DFT results

When LiFeO2 (tetragonal, I41/amd) is measured, the ordered moment is 4.5 μB (for Fe, 77 K). We ran r²SCAN on LiFeO2 (space group P63mc) (remark: not the ground state) and found that its largest spin moment on one atom is 4.089 μB. We ran HSE on NbVO4 (space group Cmmm) and found that its largest spin moment on one atom is 1.847 μB. Experimentally, RbNiCl3 (P63/mmc) has an ordered moment of 1.2 μB (for Ni, neutron diffraction). When hexagonal perovskite RbNiCl3 is calculated with PBEsol0, the largest spin moment on one atom is 1.637 μB. When Co3Al2VO8 (space group R-3m) is calculated with PBE+U, the largest spin moment on one atom is 2.710 μB. We ran r²SCAN on Hf2VTiO8 (space group C222) and found that its largest spin moment on one atom is 0.830 μB. When NaCo2Ga3O8 (space group Pmna) is calculated with PBE+U, the largest spin moment on one atom is 3.070 μB. We ran HSE on Mn2Ta2O7 (space group Fd-3m) (remark: not the ground state) and found that its largest spin moment on one atom is 4.640 μB. When RbScCoF6 (space group Imma) is calculated with PBE+U, the largest spin moment on one atom is 2.790 μB. We ran HSE on MgCoO2 (space group R-3m) (at 4 GPa) and found that its largest spin moment on one atom is 2.618 μB. When HfFeSn (space group Pnma) is calculated with GGA-PBE, the largest spin moment on one atom is 0.000 μB. When MgCo2O3 (space group Imm2) is calculated with LDA (remark: not the ground state), the largest spin moment on one atom is 2.444 μB. We ran r²SCAN on CoVNb2O8 (space group Cmm2) and found that its largest spin moment on one atom is 1.030 μB. When KNaFe2F7 (space group Imm2) is calculated with PBE+U, the largest spin moment on one atom is 4.420 μB. We ran AM05+U on MgMnSe2 (space group P-4m2) and found that its largest spin moment on one atom is 4.569 μB. We ran PBE+U on Mn6O11F (space group Amm2) and found that its largest spin moment on one atom is 3.630 μB. In experiments on unstrained TiFeO3 (R-3), the ordered moment is 4 μB (for Fe, approximate, neutron diffraction). We ran GGA-PBE on lithium niobate-type TiFeO3 (+0.8% uniaxial strain along [0001]) and found that its largest spin moment on one atom is 3.287 μB, its energy relative to the unstrained cell is 0.387 meV/atom and its uniaxial stress, positive in tension is 1.306 GPa. We ran GGA-PBE on Lu5NiPb3 (space group P63/mcm) and found that its largest spin moment on one atom is 0.000 μB. We ran GGA-PBE on Mn4CoBi2 (space group I4/mcm) and found that its largest spin moment on one atom is 3.470 μB. We ran HSE on Ba2FeVO6 (space group Pmm2) (-4.5% biaxial strain in the (100) plane) and found that its largest spin moment on one atom is 3.766 μB. As measured, LiMnPO4 (Pnma) has an ordered moment of 5.2 μB (olivine, for Mn, neutron diffraction). We ran r²SCAN on LiMnPO4 (space group Pnma) (remark: not the ground state) and found that its largest spin moment on one atom is 4.574 μB. When a nanosheet of Cr3CoS4Br4 (+2.4% uniaxial strain along a shortest lattice vector) is calculated with PBE+U, the largest spin moment on one atom is 3.122 μB. We ran LDA on Li4FeCo3O8 (space group R-3m) and found that its largest spin moment on one atom is 1.023 μB. We ran GGA-PBE on GeTi2VO8 (space group Cmm2) and found that its largest spin moment on one atom is 0.884 μB. When PbMnO3 (space group P63/mmc) is calculated with HSE, the largest spin moment on one atom is 2.978 μB.